DFT results

Within r2SCAN, intermetallic Ag3Zn8 [C2/m, #12] (remark: without LO-TO splitting) is found to have a highest zone-center phonon frequency of 179 cm-1.
Within rVV10, C8H18As2O4 [C2/m] (remark: without LO-TO splitting) is found to have a highest zone-center phonon frequency of 3110 cm-1.
Within PET-OMat-S (machine-learned potential), intermetallic Rh2AgCu3 [P4/mmm, #123] (remark: without LO-TO splitting) is found to have a highest zone-center phonon frequency of 244 cm-1.
intermetallic Nb3Mn5Co3Ga [P3m1, #156] was studied in PBEsol (remark: without LO-TO splitting), where its highest zone-center phonon frequency equals 372 cm-1.
Within MACE-MPA-0 (machine-learned potential), In3PAs2 [Immm, #71] (remark: without LO-TO splitting) is found to have a highest zone-center phonon frequency of 190 cm-1.
Within PBEsol, the silver scandium selenide AgScSe2 [P3m1, #156] (remark: without LO-TO splitting) is found to have a highest zone-center phonon frequency of 260 cm-1.
Within PET-OMAD-S (machine-learned potential), intermetallic Pd5Zn [P4/mmm, #123] (remark: without LO-TO splitting) is found to have a highest zone-center phonon frequency of 235 cm-1.
the potassium lanthanum titanium oxide KLaTi2O6 [C2/m, #12] was studied in SevenNet-l3i5+D3(BJ) (machine-learned potential) (remark: without LO-TO splitting), where its highest zone-center phonon frequency equals 819 cm-1.
intermetallic Ta2Nb9 [C2/m, #12] was studied in PET-OMAD-S (machine-learned potential) (remark: without LO-TO splitting), where its highest zone-center phonon frequency equals 199 cm-1.
Within EAM (force field), intermetallic Fe2CoPd8 [C2/m, #12] (remark: without LO-TO splitting) is found to have a highest zone-center phonon frequency of 230 cm-1.
Within PBEsol, Zn3SnPb2As3Sb3 [Cm, #8] (remark: without LO-TO splitting) is found to have a highest zone-center phonon frequency of 217 cm-1.
Within PBEsol, intermetallic V8Ni [I4/mmm, #139] (remark: without LO-TO splitting) is found to have a highest zone-center phonon frequency of 312 cm-1.
Within EAM (force field), intermetallic Au7Pb [Fm-3m, #225] (remark: without LO-TO splitting) is found to have a highest zone-center phonon frequency of 143 cm-1.
Li9NTe3 [Pm-3m, #221] was studied in MACE-MPA-0+D3(BJ) (machine-learned potential) (remark: without LO-TO splitting), where its highest zone-center phonon frequency equals 479 cm-1.
HgPbZn8Se6Te4 [C2, #5] was studied in PET-OMat-S (machine-learned potential) (remark: without LO-TO splitting), where its highest zone-center phonon frequency equals 205 cm-1.
intermetallic La3PdNi2 [P4/mmm, #123] was studied in PBEsol (remark: without LO-TO splitting), where its highest zone-center phonon frequency equals 120 cm-1.
intermetallic YNi2Zn [Pmma, #51] was studied in PET-OMat-S (machine-learned potential) (remark: without LO-TO splitting), where its highest zone-center phonon frequency equals 291 cm-1.
Within SevenNet-0 (machine-learned potential), intermetallic Pd3Au8 [C2/m, #12] (remark: without LO-TO splitting) is found to have a highest zone-center phonon frequency of 126 cm-1.
ZrRuCoGa [F-43m] was studied in MACE-MPA-0 (machine-learned potential) (remark: without LO-TO splitting), where its highest zone-center phonon frequency equals 209 cm-1.
Within PET-OMAD-S (machine-learned potential), the titanium vanadium germanide Ti4VGe3 [I4/mcm, #140] (remark: without LO-TO splitting) is found to have a highest zone-center phonon frequency of 338 cm-1.
intermetallic TiMo4Co [C2/m, #12] was studied in PET-OMat-S (machine-learned potential) (remark: without LO-TO splitting), where its highest zone-center phonon frequency equals 282 cm-1.
CO2 [Pbcn, #60] (at 2 GPa) was studied in vdW-DF3-opt2 (remark: without LO-TO splitting), where its highest zone-center phonon frequency equals 2355 cm-1. In experiments on CO2 (alpha-CO2 (cubic), Pa-3), the highest zone-centre phonon is 2344 cm⁻¹ (film, 65 K, infrared transmission spectroscopy).
Within r2SCAN, AlB2-type TaB2 [P6/mmm, #191] (+2.4% axial strain in the [11-20] direction) (remark: without LO-TO splitting) is found to have a highest zone-center phonon frequency of 792 cm-1.
C52H46O4 [P-1, #2] (at 4 GPa) was studied in PET-MAD-S 1.6+D3(BJ) (machine-learned potential) (remark: without LO-TO splitting), where its highest zone-center phonon frequency equals 3275 cm-1.
Within PET-MAD-S 1.6 (machine-learned potential), Cs2SH2Br4 [I4/mmm] (remark: without LO-TO splitting) is found to have a highest zone-center phonon frequency of 1550 cm-1.
Within PBEsol, MnMo5 [Cmmm] (remark: not the ground state; without LO-TO splitting) is found to have a highest zone-center phonon frequency of 269 cm-1.
the calcium mercury oxide Ca2HgO3 [P-3m1, #164] was studied in SevenNet-0+D3(BJ) (machine-learned potential) (remark: without LO-TO splitting), where its highest zone-center phonon frequency equals 454 cm-1.
the yttrium indium hafnium oxide YInHf2O7 [Imma, #74] was studied in PBEsol (remark: without LO-TO splitting), where its highest zone-center phonon frequency equals 791 cm-1.
Sn4PbMgSe6 [C2/m] was studied in MACE-MPA-0 (machine-learned potential) (remark: without LO-TO splitting), where its highest zone-center phonon frequency equals 167 cm-1.
Within PBEsol, the zirconium aluminum nitride Zr7AlN2 [Fm-3m, #225] (remark: without LO-TO splitting) is found to have a highest zone-center phonon frequency of 524 cm-1.
Within PBEsol, intermetallic Zr3MoCo2Cu2 [P4mm, #99] (remark: without LO-TO splitting) is found to have a highest zone-center phonon frequency of 244 cm-1.
Within PET-OMat-S (machine-learned potential), Si3Ge7 [I-4m2, #119] (remark: without LO-TO splitting) is found to have a highest zone-center phonon frequency of 454 cm-1.